Computed values

## InSbO3 [#148]
HSEsol results
theoretical lowest direct bandgap: 4.171 eV

## V4WRu [#65]
MACE-MPA-0 (machine-learned potential) results
formation energy: -0.20 eV per atom

## Sr2AgCuAs2 [#187], Se-on-As substitution (SeAs) (next to 3 Ag), sublattice concentration 1/24
PBEsol results
theoretical energy gap between occupied and unoccupied states: 0.000 eV

## Heusler ErPd2In, neutral Pd vacancy (VPd), 32-atom simulation cell
PBEsol results
spin polarization near EF: -70.95 %
largest atomic spin magnetic moment: 2.607 μB

## cubic Laves phase PuIr2
BEEF-vdW results
N(E) within ~0.4 eV of EF: 2.091 states/eV per atom
spin polarization near EF: 76.18 %
largest atomic spin magnetic moment: 5.124 μB

## Y2Cu2Ga [#12], neutral Ga-on-Y antisite defect (GaY), 35-site supercell, all Δμ = 0 relative to the elemental phases
r2SCAN+SOC results
remark: doubtful: it includes the strain energy of another functional's geometry
formation energy E_f: 0.47 eV

## CuIrS2(11-20) surface [#166], 7.1 Å thick
PBEsol results
γ_surf: 1.03 J/m2

## MgAs2 [#33]
HSE06 results
mean atomic volume: 26.8 Å^3/atom

## ZrPt5Zn4(110) surface [#123], 6.1 Å thick
PET-OMAD-S (machine-learned potential) results
γ_surf: 1.57 J/m2

## K2NbSnO6 [#225], Ga-on-Sn substitution (GaSn), sublattice concentration 1/4
HSE06 results
N(E) within ~0.4 eV of EF: 0.451 states/eV per atom

## trirutile zinc tantalate
PBEsol results
mean atomic volume: 11.4 Å^3/atom
observed: ZnTa2O6 (Pbcn): volume = 11.32 Å³/atom (diffraction)

## ScCoP(010) surface [#62], 9.3 Å thick
r2SCAN-L results
N(E) within ~0.2 eV of EF: 0.706 states/eV per atom

## ordered In0.5Al0.5As0.5Sb0.5(11-20) surface [#156], 10.8 Å thick
HISS+SOC results
ionization potential (IP): 5.27 eV

## Y2CoNiO6 [#148], Mg-on-Ni substitution (MgNi), sublattice concentration 1/4
r²SCAN results
substitution energy E_sub: -3.32 eV

## FeNi6 [I4/mmm]
r²SCAN results
theoretical electronic band gap: 0.00 eV

## SrGe2I6, neutral I vacancy (VI) (next to 1 Ge and 2 Sr) in a sheet, 27-atom simulation cell
HSE06 results
remark: doubtful
theoretical max. energy gap near EF: 1.509 eV

## ordered Mg0.5Hg0.5S [#8]
PBEsol results
isotropic shear modulus μ (Hill approximation): 16.77 GPa
Young's modulus (Voigt–Reuss–Hill average): 45.90 GPa
ν (Hill average): 0.369
polycrystalline P-wave velocity: 4.010 km s⁻¹
vt (polycrystal): 1.828 km s⁻¹
Debye temperature derived from elastic moduli: 212.9 K

## LaRhNP(100) surface [#129], 3.9 Å thick
PBEsol+DMFT results
maximum dynamically screened moment of a d shell in the paramagnetic state: 0.007 μB
largest instantaneous d-shell moment m_inst: 1.153 μB

## reidite (ZrSiO4) [I41/a], S substituting for O, 1 in 16
r2SCAN+D3(BJ)-ATM results
substitution energy E_sub: 5.53 eV

## Ba4AsP [P4/mmm], (101) surface, 17.6 Å film
PBEsol results
N(E) within ~0.2 eV of EF: 0.801 states/eV per atom

## InCdBr3 [#62], S-on-Br substitution (SBr) (2-fold site), sublattice concentration 1/24
LDA results
total magnetization of the cell: 1 μB
largest atomic spin magnetic moment: 0.548 μB

## CoNi6Cu [#123], neutral Cu-on-Ni antisite defect (CuNi) (next to 4 Co and 8 Ni), 32-site supercell, all Δμ = 0 relative to the elemental phases
r²SCAN results
formation energy E_f: 0.32 eV

## Nb2VSe4(010) surface [#12], 6.9 Å thick
PBEsol results
remark: not the ground state
N(E) within ~0.2 eV of EF: 0.600 states/eV per atom
spin polarization near EF: 43.03 %
largest atomic spin magnetic moment: 2.123 μB

## Mo3Cr(110) surface [#123], 6.5 Å thick
HSE06 results
remark: doubtful
N(E) within ~0.2 eV of EF: 0.597 states/eV per atom